Relaxed structures from a DFT study of Ni on Ga's site in Ga2O3 (C2/m)

They can include metastable forms and reference structures, such as a clean host or a free molecule. Learned potentials proposed many of the starting structures, and made any amorphous part.

A periodic cell (Ga31NiO48, charge -3), relaxed in HSE06:
80
Lattice="7.5168 1.5199 -5.6385 -6.1282 7.5993 -0.0024 4.7396 7.5993 5.6432" pbc="T T T"
Ga 5.362 6.076 -4.669
Ga 5.413 3.036 -4.582
O 7.328 3.039 -4.254
O 1.192 7.616 -4.268
Ga 2.152 6.084 -3.971
Ga 2.263 9.127 -3.953
Ni 4.694 9.108 -3.612
O 5.032 4.534 -3.455
O 5.082 1.519 -3.438
O 4.716 7.273 -3.387
O 2.518 3.051 -2.251
O 2.456 6.081 -2.17
O 8.766 7.596 -2.184
O 2.496 12.207 -2.158
O 2.278 9.13 -2.09
Ga 5.451 4.667 -1.685
Ga 5.385 7.74 -1.72
Ga 5.382 10.5 -1.738
Ga -0.712 6.073 -1.648
Ga -0.652 9.178 -1.642
O 0.297 4.554 -1.386
O 6.419 6.195 -1.366
O 6.405 12.051 -1.408
O 0.226 7.6 -1.286
O 0.28 10.74 -1.321
O 6.548 9.122 -1.186
Ga 2.279 1.476 -1.069
Ga 2.192 4.543 -1.061
Ga 8.331 6.124 -1.026
Ga 2.146 7.596 -0.981
Ga 8.419 9.124 -1.038
Ga 2.178 10.677 -0.997
O -2.062 5.837 -0.475
O -2.048 9.349 -0.493
O 4.093 4.648 -0.402
O 4.143 13.658 -0.373
O 4.068 7.632 -0.342
O 10.301 9.099 -0.349
O 4.079 10.638 -0.345
O -4.189 7.586 0.149
O 2.012 3.121 0.303
O 8.141 13.577 0.315
O 2.026 6.112 0.386
O 8.251 7.58 0.388
O 2.024 9.143 0.44
O 8.238 10.618 0.394
O 2.047 12.186 0.39
Ga -2.191 10.626 0.949
Ga 3.926 6.1 1.027
Ga 3.974 12.163 1.026
Ga 3.916 9.124 1.054
Ga 4.03 15.198 1.056
O 5.856 6.082 1.336
O 5.879 12.164 1.347
O -0.254 4.562 1.401
O 5.84 9.111 1.392
O -0.298 10.622 1.381
O -0.309 7.597 1.531
Ga 6.853 7.596 1.614
Ga 6.845 10.63 1.622
Ga 0.777 3.052 1.68
Ga 0.678 6.121 1.692
Ga 0.659 9.081 1.709
Ga 0.678 12.143 1.654
O 3.616 4.58 2.156
O 3.625 7.601 2.224
O -2.832 9.425 2.236
O 3.624 10.66 2.205
O 3.678 13.682 2.188
O 1.122 12.111 3.41
O 1.239 15.172 3.355
O 1.238 9.134 3.463
Ga -2.059 12.074 3.925
Ga 4.132 7.561 3.99
Ga 4.075 10.625 3.98
O 5.071 9.113 4.218
O -1.07 13.603 4.206
Ga 0.797 10.614 4.605
Ga 0.868 13.679 4.596
O 2.752 10.578 5.281

A periodic cell (Ga31NiO48, charge -2, net moment 1 μB), relaxed in HSE06:
80
Lattice="7.5168 1.5199 -5.6385 -6.1282 7.5993 -0.0024 4.7396 7.5993 5.6432" pbc="T T T"
O 3.4 6.014 -5.3
Ga 5.344 3.025 -4.596
Ga 5.349 6.063 -4.641
O 7.255 3.055 -4.255
O 1.117 7.584 -4.26
Ga 8.266 4.565 -3.962
Ga 2.119 6.07 -3.973
Ga 2.1 9.118 -4
O 5.025 1.507 -3.443
O 4.995 4.511 -3.448
O 4.812 7.287 -3.347
O 2.514 3.048 -2.226
O 2.479 6.076 -2.183
O 8.703 7.595 -2.18
O 2.51 9.115 -2.201
O 2.517 12.18 -2.175
Ga 5.451 4.589 -1.683
Ga 5.421 7.614 -1.681
Ga 5.414 10.615 -1.704
Ga -0.716 6.075 -1.646
Ga -0.705 9.148 -1.648
O 0.294 4.557 -1.385
O 0.313 10.665 -1.374
O 6.425 12.129 -1.361
O 6.437 6.1 -1.33
O 0.258 7.609 -1.339
O 6.444 9.117 -1.291
Ga 2.192 4.547 -1.053
Ga 2.258 1.495 -1
Ga 8.337 6.091 -1.025
Ga 2.177 7.601 -1.033
Ga 8.357 9.126 -1.048
Ga 2.206 10.645 -1.042
O -2.052 9.341 -0.454
O 4.101 4.628 -0.387
O -2.052 5.862 -0.442
O 4.085 7.621 -0.352
O 10.253 9.104 -0.364
O 4.092 10.629 -0.355
O 4.118 13.667 -0.371
O 2.011 3.104 0.328
O -4.165 7.595 0.306
O 2.032 6.111 0.371
O 8.2 7.591 0.384
O 2.034 9.128 0.37
O 8.186 10.615 0.371
O 2.055 12.164 0.379
Ga 3.934 6.106 1.032
Ga 3.934 9.124 1.041
Ga -2.18 10.663 0.981
Ga 3.947 12.159 1.044
Ga 3.959 15.186 1.049
O -0.26 4.558 1.398
O 5.857 6.097 1.368
O 5.847 9.109 1.389
O -0.273 10.644 1.364
O 5.848 12.155 1.363
O -0.286 7.603 1.497
Ga 0.692 6.102 1.676
Ni -2.335 7.602 1.707
Ga 6.853 7.602 1.677
Ga 0.685 9.107 1.671
Ga 6.833 10.634 1.651
Ga 0.699 12.164 1.663
O 3.615 4.614 2.18
O 3.604 7.615 2.212
O 3.606 10.64 2.205
O 3.618 13.675 2.199
O -2.727 9.437 2.273
O 1.183 9.132 3.447
O 1.126 12.145 3.425
O 1.209 15.193 3.434
Ga -2.057 12.135 3.948
Ga 4.091 7.587 3.984
Ga 4.066 10.63 3.984
O 5.059 9.115 4.257
O -1.073 13.657 4.254
Ga 0.813 10.643 4.596
Ga 0.865 13.694 4.653
O 2.724 10.586 5.276

A periodic cell (Ga31NiO48, charge -3, net moment 2 μB), relaxed in HSE06 with forces of up to 0.11 eV/Å left:
80
Lattice="7.5168 1.5199 -5.6385 -6.1282 7.5993 -0.0024 4.7396 7.5993 5.6432" pbc="T T T"
O 3.409 6.053 -5.296
Ga 5.329 3.04 -4.592
Ga 5.31 6.098 -4.59
O 1.111 7.606 -4.254
O 7.239 3.038 -4.249
Ga 8.231 4.562 -3.969
Ga 2.102 6.083 -3.973
Ga 2.139 9.122 -3.982
O 4.974 1.522 -3.437
O 4.967 4.553 -3.437
O 4.889 7.538 -3.417
O 2.542 3.04 -2.211
O 2.539 6.074 -2.194
O 8.699 7.597 -2.193
O 2.549 9.119 -2.192
O 2.549 12.168 -2.192
Ga 5.428 4.567 -1.662
Ga -0.711 6.078 -1.657
Ga 5.411 7.6 -1.69
Ga -0.705 9.128 -1.658
Ga 5.412 10.631 -1.694
O 0.293 4.558 -1.383
O 6.423 6.086 -1.368
O 0.288 7.602 -1.371
O 6.415 9.116 -1.371
O 0.301 10.648 -1.379
O 6.422 12.146 -1.379
Ga 2.218 1.509 -1.041
Ga 2.201 4.553 -1.044
Ga 8.334 6.086 -1.038
Ga 2.2 7.598 -1.04
Ga 8.332 9.119 -1.046
Ga 2.209 10.64 -1.042
O 4.094 4.568 -0.357
O -2.042 6.007 -0.384
O 4.092 7.598 -0.351
O -2.042 9.187 -0.389
O 4.097 10.639 -0.351
O 4.105 13.679 -0.351
O 10.235 9.116 -0.348
O 2.018 3.06 0.342
O -4.145 7.597 0.29
O 2.032 6.08 0.357
O 8.171 7.598 0.357
O 2.035 9.123 0.36
O 8.167 10.63 0.357
O 2.036 12.16 0.359
Ga 3.923 6.074 1.043
Ni -2.222 7.595 0.998
Ga 3.926 9.117 1.044
Ga -2.212 10.611 1.044
Ga 3.932 12.16 1.046
Ga 3.941 15.202 1.051
O -0.293 4.557 1.392
O 5.836 6.074 1.377
O -0.266 7.597 1.421
O 5.836 9.115 1.379
O -0.295 10.634 1.38
O 5.84 12.162 1.378
Ga 0.696 6.084 1.669
Ga 6.834 7.595 1.658
Ga 0.696 9.109 1.669
Ga 6.831 10.638 1.659
Ga 0.7 12.151 1.665
O 3.579 4.557 2.197
O 3.582 7.596 2.203
O -2.63 9.171 2.218
O 3.585 10.64 2.203
O 3.59 13.681 2.202
O 1.182 9.121 3.445
O 1.161 12.149 3.435
O 1.184 15.192 3.421
Ga 4.048 7.592 3.98
Ga 4.039 10.635 3.981
Ga -2.087 12.147 3.969
O 5.039 9.117 4.25
O -1.089 13.666 4.245
Ga 0.816 10.635 4.6
Ga 0.829 13.681 4.605
O 2.714 10.625 5.293

A periodic cell (Ga31NiO48, net moment 3 μB), relaxed in HSE06 with forces of up to 0.15 eV/Å left:
80
Lattice="7.5168 1.5199 -5.6385 -6.1282 7.5993 -0.0024 4.7396 7.5993 5.6432" pbc="T T T"
O 3.422 6.07 -5.281
Ga 5.325 3.038 -4.597
Ga 5.314 6.081 -4.599
O 7.238 3.034 -4.266
O 1.11 7.603 -4.264
Ga 8.215 4.559 -3.973
Ga 2.086 6.076 -3.978
Ga 2.109 9.119 -3.979
O 4.974 1.518 -3.439
O 4.974 4.557 -3.44
O 4.953 7.597 -3.437
O 2.547 3.039 -2.205
O 2.542 6.08 -2.202
O 8.671 7.601 -2.204
O 2.547 9.117 -2.199
O 2.548 12.159 -2.201
Ga 5.429 4.561 -1.665
Ga -0.702 6.076 -1.663
Ga 5.427 7.599 -1.664
Ga -0.701 9.121 -1.665
Ga 5.425 10.634 -1.665
O 0.289 4.557 -1.375
O 6.417 6.08 -1.373
O 0.279 7.599 -1.358
O 6.417 9.117 -1.383
O 0.289 10.64 -1.376
O 6.416 12.153 -1.377
Ga 2.208 1.517 -1.044
Ga 2.199 4.558 -1.046
Ga 8.328 6.08 -1.041
Ga 2.196 7.598 -1.045
Ga 8.328 9.118 -1.041
Ga 2.198 10.639 -1.044
O 4.089 4.565 -0.363
O -2.04 6.048 -0.361
O 4.089 7.6 -0.361
O -2.04 9.146 -0.362
O 10.222 9.116 -0.36
O 4.089 10.635 -0.36
O 4.094 13.679 -0.363
O -4.075 7.597 0.346
O 2.031 3.046 0.36
O 2.03 6.084 0.364
O 8.169 7.598 0.362
O 2.03 9.117 0.364
O 8.167 10.633 0.361
O 2.037 12.158 0.364
Ga 3.929 6.079 1.044
Ni -2.179 7.597 1.041
Ga 3.928 9.117 1.046
Ga -2.204 10.634 1.038
Ga 3.929 12.156 1.046
Ga 3.937 15.198 1.044
O -0.292 4.559 1.378
O 5.84 6.08 1.375
O -0.315 7.598 1.369
O 5.842 9.117 1.369
O -0.293 10.638 1.374
O 5.839 12.156 1.374
Ga 0.696 6.075 1.663
Ga 6.831 7.599 1.666
Ga 0.694 9.122 1.662
Ga 6.828 10.637 1.664
Ga 0.696 12.159 1.664
O 3.583 4.559 2.2
O 3.586 7.598 2.204
O -2.564 9.117 2.2
O 3.584 10.635 2.204
O 3.589 13.679 2.202
O 1.152 9.114 3.434
O 1.158 12.153 3.437
O 1.172 15.195 3.436
Ga 4.046 7.595 3.978
Ga 4.044 10.634 3.979
Ga -2.084 12.155 3.972
O 5.036 9.115 4.265
O -1.094 13.675 4.266
Ga 0.81 10.635 4.596
Ga 0.818 13.676 4.598
O 2.704 10.629 5.278

A periodic cell (Ga31NiO48, charge +1), relaxed in DD-RSH-CAM with forces of up to 0.11 eV/Å left:
80
Lattice="7.5168 1.5199 -5.6385 -6.1282 7.5993 -0.0024 4.7396 7.5993 5.6432" pbc="T T T"
O 3.437 6.08 -5.25
Ga 5.345 5.982 -4.737
Ga 5.31 3.008 -4.603
O 7.217 3.051 -4.279
O 1.084 7.591 -4.28
Ga 8.19 4.572 -3.976
Ga 2.055 6.068 -3.997
Ga 2.05 9.119 -4.006
O 5.012 4.551 -3.479
O 4.995 1.508 -3.443
O 5.042 7.538 -3.347
O 2.491 3.05 -2.193
O 2.516 6.11 -2.219
O 8.657 7.581 -2.194
O 2.535 9.116 -2.224
O 2.542 12.135 -2.21
Ga 5.446 4.556 -1.711
Ga -0.703 6.073 -1.666
Ga -0.707 9.128 -1.671
Ga 5.49 7.577 -1.467
Ga 5.479 10.643 -1.474
O 0.289 4.564 -1.357
O 6.443 6.055 -1.368
O 6.434 9.112 -1.373
O 0.285 10.641 -1.379
O 6.419 12.171 -1.354
O 0.256 7.603 -1.35
Ga 2.19 4.585 -1.068
Ga 2.191 1.517 -1.028
Ga 8.356 6.061 -1.037
Ga 2.168 7.61 -1.046
Ga 8.366 9.108 -1.048
Ga 2.181 10.63 -1.043
O 4.091 4.597 -0.42
O -2.055 5.987 -0.393
O 10.221 9.116 -0.362
O -2.055 9.211 -0.392
O 4.09 13.658 -0.379
O 4.07 7.605 -0.334
O 4.068 10.627 -0.337
O -4.126 7.597 0.349
O 2.048 3.049 0.401
O 2.045 6.084 0.36
O 8.173 7.594 0.369
O 2.036 9.117 0.36
O 8.166 10.634 0.363
O 2.035 12.144 0.369
Ni -2.187 7.597 0.892
Ga -2.169 10.744 0.897
Ga 3.924 15.187 1.043
Ga 3.92 6.111 1.066
Ga 3.912 9.123 1.083
Ga 3.914 12.159 1.062
O 5.842 6.095 1.349
O -0.312 4.581 1.389
O -0.284 7.593 1.426
O 5.846 9.113 1.352
O -0.312 10.621 1.374
O 5.834 12.14 1.36
Ga 0.708 6.091 1.663
Ga 6.84 7.6 1.681
Ga 0.693 9.104 1.655
Ga 6.831 10.631 1.672
Ga 0.673 12.158 1.652
O 3.638 4.569 2.17
O 3.599 7.612 2.223
O 3.607 10.64 2.21
O 3.614 13.674 2.2
O -2.473 9.174 2.284
O 1.118 9.115 3.437
O 1.089 12.153 3.432
O 1.144 15.198 3.452
Ga 4.056 7.599 3.995
Ga 4.075 10.635 3.968
Ga -2.088 12.163 3.954
O 5.032 9.117 4.273
O -1.11 13.672 4.266
Ga 0.811 10.631 4.574
Ga 0.796 13.677 4.604
O 2.702 10.612 5.235

A periodic cell (Ga31NiO48, charge -1, net moment 2 μB), relaxed in DD-RSH-CAM with forces of up to 0.11 eV/Å left:
80
Lattice="7.5168 1.5199 -5.6385 -6.1282 7.5993 -0.0024 4.7396 7.5993 5.6432" pbc="T T T"
O 3.418 6.055 -5.274
Ga 5.338 3.039 -4.602
Ga 5.323 6.094 -4.594
O 7.247 3.04 -4.263
O 1.117 7.598 -4.269
Ga 8.22 4.561 -3.972
Ga 2.09 6.078 -3.975
Ga 2.112 9.119 -3.99
O 5.022 1.518 -3.445
O 5.015 4.546 -3.441
O 4.945 7.519 -3.408
O 2.489 3.042 -2.208
O 2.488 6.075 -2.191
O 8.652 7.593 -2.182
O 2.499 9.116 -2.196
O 2.503 12.166 -2.19
Ga 5.44 4.564 -1.661
Ga -0.705 6.073 -1.656
Ga 5.426 7.591 -1.678
Ga -0.698 9.131 -1.658
Ga 5.428 10.639 -1.683
O 0.283 4.556 -1.371
O 0.27 7.6 -1.365
O 6.403 9.116 -1.36
O 0.294 10.646 -1.369
O 6.414 12.154 -1.355
O 6.418 6.078 -1.348
Ga 2.202 1.509 -1.034
Ga 2.191 4.552 -1.034
Ga 8.323 6.081 -1.029
Ga 2.184 7.598 -1.032
Ga 8.317 9.119 -1.04
Ga 2.199 10.639 -1.038
O 4.087 4.573 -0.379
O -2.057 5.994 -0.409
O 4.081 7.601 -0.368
O 10.22 9.114 -0.368
O -2.057 9.2 -0.415
O 4.087 10.639 -0.367
O 4.094 13.675 -0.372
O -4.151 7.597 0.301
O 2.028 3.06 0.362
O 2.048 6.078 0.371
O 8.181 7.598 0.377
O 2.051 9.127 0.372
O 8.175 10.628 0.377
O 2.048 12.16 0.38
Ga 3.938 6.077 1.03
Ni -2.206 7.596 1.002
Ga 3.938 9.118 1.033
Ga -2.195 10.618 1.035
Ga 3.942 12.158 1.037
Ga 3.951 15.199 1.041
O -0.275 4.56 1.379
O 5.85 6.078 1.363
O -0.229 7.598 1.404
O 5.846 9.117 1.363
O -0.275 10.633 1.366
O 5.848 12.158 1.367
Ga 0.699 6.084 1.671
Ga 6.824 7.597 1.656
Ga 0.698 9.111 1.67
Ga 6.82 10.637 1.658
Ga 0.69 12.154 1.661
O 3.629 4.565 2.192
O 3.631 7.598 2.198
O -2.571 9.194 2.225
O 3.629 10.639 2.199
O 3.634 13.679 2.195
O 1.107 12.151 3.437
O 1.132 15.195 3.423
O 1.131 9.126 3.456
Ga 4.055 7.594 3.981
Ga 4.045 10.638 3.984
Ga -2.077 12.148 3.969
O 5.021 9.12 4.261
O -1.106 13.669 4.259
Ga 0.805 10.642 4.612
Ga 0.813 13.683 4.612
O 2.701 10.62 5.274

A periodic cell (Ga31NiO48, charge -3), relaxed in DD-RSH-CAM with forces of up to 0.11 eV/Å left:
80
Lattice="7.5168 1.5199 -5.6385 -6.1282 7.5993 -0.0024 4.7396 7.5993 5.6432" pbc="T T T"
Ga 5.365 6.084 -4.67
Ga 5.377 3.058 -4.581
O 7.289 3.066 -4.274
O 1.149 7.583 -4.284
Ga 2.127 6.065 -3.975
Ga 2.114 9.123 -3.999
Ni 4.769 9.117 -3.628
O 5.108 1.52 -3.443
O 5.062 4.551 -3.447
O 4.789 7.298 -3.409
O 2.464 3.05 -2.241
O 2.438 6.08 -2.181
O 8.76 7.58 -2.173
O 2.317 9.121 -2.161
O 2.471 12.196 -2.168
Ga 5.469 4.67 -1.679
Ga 5.408 7.78 -1.708
Ga 5.399 10.458 -1.723
Ga -0.707 6.071 -1.645
Ga -0.662 9.177 -1.643
O 0.29 4.554 -1.377
O 6.42 6.203 -1.358
O 6.391 12.04 -1.394
O 0.234 7.605 -1.315
O 0.291 10.726 -1.343
Ga 2.19 4.544 -1.054
O 6.619 9.119 -1.115
Ga 2.253 1.484 -1.043
Ga 8.325 6.115 -1.018
Ga 2.157 7.595 -1.001
Ga 8.446 9.129 -1.037
Ga 2.188 10.664 -1.018
O -2.082 5.831 -0.502
O -2.067 9.361 -0.516
O 4.099 4.637 -0.414
O 10.285 9.102 -0.355
O 4.129 13.646 -0.382
O 4.068 7.62 -0.339
O 4.072 10.647 -0.339
O -4.192 7.585 0.241
O 2.015 3.12 0.318
O 8.131 13.585 0.328
O 2.049 6.097 0.374
O 8.262 7.559 0.426
O 2.044 9.149 0.401
O 8.247 10.643 0.424
O 2.045 12.181 0.392
Ga -2.179 10.628 0.949
Ga 3.941 6.1 1.009
Ga 3.922 9.121 1.044
Ga 3.965 12.152 1.017
Ga 3.993 15.181 1.056
O 5.861 6.089 1.343
O 5.868 12.153 1.349
O -0.24 4.575 1.39
O 5.837 9.107 1.407
O -0.273 10.623 1.355
O -0.21 7.603 1.493
Ga 6.848 7.598 1.63
Ga 6.833 10.627 1.626
Ga 0.756 3.063 1.673
Ga 0.716 6.109 1.697
Ga 0.698 9.103 1.705
Ga 0.674 12.149 1.652
O 3.665 4.585 2.151
O 3.631 7.601 2.216
O -2.756 9.417 2.214
O 3.64 10.648 2.209
O 3.688 13.665 2.195
O 1.057 12.12 3.419
O 1.166 15.179 3.396
O 1.229 9.154 3.467
Ga -2.059 12.065 3.929
Ga 4.111 7.56 3.979
Ga 4.07 10.626 3.985
O 5.05 9.104 4.246
O -1.093 13.611 4.235
Ga 0.779 10.624 4.612
Ga 0.844 13.678 4.614
O 2.74 10.595 5.279

A periodic cell (Ga31NiO48, charge -2, net moment 1 μB), relaxed in DD-RSH-CAM with forces of up to 0.17 eV/Å left:
80
Lattice="7.5168 1.5199 -5.6385 -6.1282 7.5993 -0.0024 4.7396 7.5993 5.6432" pbc="T T T"
O 3.417 6.052 -5.262
Ga 5.333 3.041 -4.586
Ga 5.332 6.093 -4.585
O 7.247 3.038 -4.259
O 1.108 7.597 -4.262
Ga 8.225 4.559 -3.962
Ga 2.089 6.078 -3.964
Ga 2.113 9.115 -3.982
O 5.028 1.52 -3.43
O 5.024 4.545 -3.427
O 4.966 7.514 -3.403
O 2.494 3.041 -2.195
O 2.484 6.072 -2.179
O 8.658 7.597 -2.173
O 2.494 9.109 -2.186
O 2.505 12.157 -2.179
Ga 5.439 7.593 -1.673
Ga 5.436 10.646 -1.68
Ga 5.447 4.563 -1.65
Ga -0.707 6.075 -1.647
Ga -0.697 9.127 -1.644
O 0.284 4.559 -1.361
O 6.413 9.121 -1.358
O 0.298 10.641 -1.357
O 6.428 6.079 -1.328
O 0.272 7.598 -1.35
O 6.416 12.162 -1.336
Ga 2.207 1.513 -1.022
Ga 2.192 4.548 -1.022
Ga 8.333 6.08 -1.022
Ga 2.188 7.592 -1.023
Ga 8.328 9.129 -1.036
Ga 2.204 10.631 -1.033
O 4.095 4.57 -0.369
O -2.054 6.004 -0.39
O 4.099 7.598 -0.359
O 10.219 9.123 -0.363
O -2.053 9.197 -0.394
O 4.097 10.638 -0.363
O 4.094 13.675 -0.365
O -4.135 7.597 0.322
O 2.032 3.065 0.369
O 2.053 6.085 0.379
O 8.187 7.599 0.392
O 2.057 9.124 0.381
O 8.178 10.634 0.392
O 2.055 12.163 0.388
Ga 3.941 6.085 1.04
Ni -2.195 7.598 1.032
Ga 3.937 9.12 1.045
Ga -2.189 10.628 1.045
Ga 3.939 12.156 1.047
Ga 3.94 15.2 1.055
O -0.265 4.559 1.388
O 5.851 6.085 1.379
O -0.228 7.604 1.417
O 5.847 9.116 1.368
O -0.267 10.645 1.371
O 5.843 12.157 1.382
Ga 0.702 6.087 1.682
Ga 6.833 7.601 1.673
Ga 0.703 9.12 1.683
Ga 6.822 10.637 1.672
Ga 0.7 12.163 1.674
O 3.631 4.577 2.2
O 3.622 7.605 2.209
O -2.558 9.206 2.229
O 3.625 10.638 2.21
O 3.631 13.677 2.207
O 1.139 15.203 3.44
O 1.137 9.139 3.468
O 1.109 12.163 3.453
Ga 4.054 7.599 3.989
Ga 4.043 10.64 3.994
Ga -2.076 12.157 3.974
O 5.027 9.124 4.269
O -1.102 13.676 4.272
Ga 0.805 10.656 4.625
Ga 0.817 13.692 4.625
O 2.705 10.633 5.291

A periodic cell (Ga31NiO48, charge -3, net moment 2 μB), relaxed in DD-RSH-CAM:
80
Lattice="7.5168 1.5199 -5.6385 -6.1282 7.5993 -0.0024 4.7396 7.5993 5.6432" pbc="T T T"
O 3.419 6.056 -5.279
Ga 5.334 3.039 -4.601
Ga 5.322 6.094 -4.59
O 7.243 3.038 -4.263
O 1.113 7.598 -4.267
Ga 8.223 4.561 -3.971
Ga 2.094 6.077 -3.973
Ga 2.116 9.118 -3.988
O 5.015 1.519 -3.444
O 5.01 4.545 -3.442
O 4.94 7.52 -3.411
O 2.497 3.041 -2.205
O 2.493 6.074 -2.189
O 8.66 7.592 -2.183
O 2.503 9.115 -2.195
O 2.508 12.166 -2.189
Ga 5.436 4.564 -1.663
Ga -0.708 6.073 -1.656
Ga 5.424 7.593 -1.681
Ga -0.703 9.129 -1.658
Ga 5.426 10.641 -1.685
O 0.285 4.556 -1.371
O 6.42 6.08 -1.351
O 0.273 7.6 -1.361
O 6.407 9.117 -1.365
O 0.295 10.644 -1.369
O 6.417 12.155 -1.357
Ga 2.204 1.509 -1.037
Ga 2.194 4.551 -1.035
Ga 8.327 6.082 -1.031
Ga 2.189 7.596 -1.033
Ga 8.322 9.12 -1.044
Ga 2.203 10.639 -1.041
O 4.09 4.572 -0.373
O -2.056 5.996 -0.4
O 4.086 7.602 -0.367
O 10.224 9.113 -0.359
O -2.056 9.2 -0.405
O 4.091 10.639 -0.366
O 4.097 13.674 -0.364
O -4.148 7.597 0.297
O 2.028 3.059 0.358
O 2.044 6.076 0.368
O 8.176 7.599 0.367
O 2.047 9.127 0.366
O 8.171 10.628 0.369
O 2.044 12.159 0.371
Ga 3.933 6.078 1.031
Ni -2.205 7.597 1.005
Ga 3.933 9.118 1.034
Ga -2.199 10.619 1.041
Ga 3.938 12.156 1.039
Ga 3.945 15.199 1.043
O -0.277 4.56 1.379
O 5.844 6.078 1.363
O -0.232 7.599 1.406
O 5.843 9.115 1.363
O -0.279 10.634 1.366
O 5.844 12.158 1.369
Ga 0.704 6.084 1.672
Ga 6.829 7.596 1.659
Ga 0.704 9.113 1.672
Ga 6.825 10.636 1.661
Ga 0.694 12.155 1.663
O 3.621 4.567 2.189
O 3.621 7.598 2.195
O -2.578 9.193 2.223
O 3.622 10.638 2.198
O 3.628 13.678 2.197
O 1.114 12.151 3.439
O 1.142 15.195 3.426
O 1.14 9.128 3.455
Ga 4.049 7.594 3.978
Ga 4.04 10.636 3.983
Ga -2.082 12.15 3.966
O 5.025 9.119 4.26
O -1.103 13.669 4.258
Ga 0.808 10.641 4.61
Ga 0.815 13.683 4.608
O 2.703 10.624 5.282

A periodic cell (Ga31NiO48, charge +1), relaxed in HSE06 with forces of up to 0.15 eV/Å left:
80
Lattice="7.5168 1.5199 -5.6385 -6.1282 7.5993 -0.0024 4.7396 7.5993 5.6432" pbc="T T T"
O 3.439 6.099 -5.288
Ga 5.318 3.035 -4.591
Ga 5.316 6.067 -4.606
O 7.238 3.025 -4.269
O 1.116 7.613 -4.271
Ga 8.211 4.556 -3.978
Ga 2.093 6.085 -3.981
Ga 2.108 9.12 -3.943
O 4.997 7.699 -3.504
O 4.969 1.517 -3.425
O 4.97 4.568 -3.44
O 2.56 3.035 -2.197
O 2.563 6.085 -2.207
O 8.659 7.604 -2.215
O 2.551 9.126 -2.179
O 2.545 12.154 -2.207
Ga 5.421 4.565 -1.664
Ga -0.673 6.092 -1.665
Ga 5.432 7.622 -1.678
Ga -0.676 9.104 -1.664
Ga 5.43 10.61 -1.671
O 0.288 4.563 -1.361
O 6.405 6.093 -1.407
O 0.31 7.599 -1.359
O 6.427 9.117 -1.362
O 0.272 10.639 -1.36
O 6.408 12.139 -1.405
Ga 2.183 1.529 -1.061
Ga 2.205 4.567 -1.049
Ga 8.326 6.082 -1.048
Ga 2.218 7.599 -1.032
Ga 8.335 9.114 -1.04
Ga 2.195 10.645 -1.03
O 4.083 4.544 -0.358
O 4.097 7.598 -0.371
O 10.215 9.119 -0.355
O 4.09 10.631 -0.372
O 4.088 13.68 -0.356
O -2.026 6.16 -0.318
O -2.028 9.033 -0.315
O 2.048 3.015 0.362
O 2.025 6.084 0.371
O -4.003 7.596 0.414
O 8.165 7.593 0.366
O 2.021 9.109 0.378
O 8.173 10.646 0.363
O 2.035 12.158 0.361
Ni -2.206 7.596 0.952
Ga -2.204 10.645 1.042
Ga 3.933 12.162 1.045
Ga 3.93 15.199 1.046
Ga 3.923 6.076 1.057
Ga 3.927 9.119 1.051
O -0.301 4.552 1.361
O 5.836 6.072 1.373
O -0.38 7.595 1.364
O 5.841 9.12 1.382
O -0.307 10.64 1.375
O 5.849 12.164 1.372
Ga 0.666 6.077 1.655
Ga 6.821 7.596 1.667
Ga 0.665 9.115 1.656
Ga 6.831 10.639 1.663
Ga 0.698 12.155 1.662
O -2.521 9.017 2.143
O 3.574 4.543 2.21
O 3.591 7.595 2.204
O 3.594 10.643 2.2
O 3.591 13.684 2.215
O 1.146 9.105 3.423
O 1.17 12.156 3.441
O 1.136 15.194 3.455
Ga 4.032 7.596 3.979
Ga 4.044 10.638 3.974
Ga -2.094 12.15 3.983
O 5.025 9.113 4.288
O -1.106 13.675 4.28
Ga 0.811 10.622 4.584
Ga 0.793 13.662 4.579
O 2.701 10.654 5.272

A periodic cell (Ga31NiO48, net moment 1 μB), relaxed in HSE06 with forces of up to 0.17 eV/Å left:
80
Lattice="7.5168 1.5199 -5.6385 -6.1282 7.5993 -0.0024 4.7396 7.5993 5.6432" pbc="T T T"
O 3.422 6.069 -5.28
Ga 5.319 3.037 -4.597
Ga 5.308 6.081 -4.593
O 7.233 3.034 -4.267
O 1.105 7.604 -4.271
Ga 8.214 4.559 -3.975
Ga 2.085 6.079 -3.977
Ga 2.103 9.119 -3.975
O 4.975 1.52 -3.438
O 4.973 4.557 -3.439
O 4.963 7.598 -3.437
O 2.546 3.041 -2.206
O 2.544 6.078 -2.203
O 8.666 7.604 -2.207
O 2.547 9.119 -2.197
O 2.546 12.161 -2.203
Ga 5.429 4.56 -1.663
Ga -0.699 6.08 -1.663
Ga 5.428 7.603 -1.664
Ga -0.699 9.118 -1.665
Ga 5.428 10.631 -1.665
O 0.29 4.559 -1.373
O 6.417 6.081 -1.371
O 0.289 7.599 -1.366
O 6.421 9.117 -1.369
O 0.29 10.639 -1.373
O 6.416 12.152 -1.373
Ga 2.213 1.52 -1.051
Ga 2.202 4.559 -1.047
Ga 8.331 6.082 -1.046
Ga 2.202 7.597 -1.044
Ga 8.333 9.118 -1.04
Ga 2.202 10.641 -1.046
O 4.089 4.564 -0.363
O -2.039 6.059 -0.363
O 4.091 7.598 -0.359
O -2.039 9.137 -0.366
O 10.227 9.116 -0.362
O 4.089 10.637 -0.361
O 4.093 13.681 -0.364
O 2.032 3.046 0.361
O 2.032 6.085 0.365
O -4.077 7.596 0.355
O 8.166 7.597 0.363
O 2.034 9.114 0.365
O 8.164 10.636 0.363
O 2.037 12.157 0.362
Ga 3.926 6.078 1.049
Ni -2.194 7.598 1.029
Ga -2.209 10.632 1.043
Ga 3.925 12.158 1.048
Ga 3.93 15.199 1.045
Ga 3.926 9.117 1.051
O -0.297 4.554 1.371
O 5.84 6.077 1.373
O -0.307 7.597 1.363
O 5.839 9.117 1.374
O -0.297 10.642 1.369
O 5.837 12.158 1.371
Ga 0.688 6.073 1.658
Ga 6.828 7.597 1.666
Ga 0.687 9.123 1.658
Ga 6.825 10.638 1.663
Ga 0.698 12.157 1.663
O 3.583 4.557 2.203
O 3.587 7.597 2.206
O -2.555 9.116 2.202
O 3.586 10.637 2.205
O 3.588 13.679 2.203
O 1.149 9.111 3.43
O 1.159 12.151 3.437
O 1.161 15.195 3.436
Ga 4.052 7.596 3.979
Ga 4.046 10.635 3.979
Ga -2.083 12.156 3.974
O 5.039 9.116 4.274
O -1.09 13.674 4.27
Ga 0.814 10.631 4.594
Ga 0.824 13.672 4.592
O 2.704 10.628 5.277
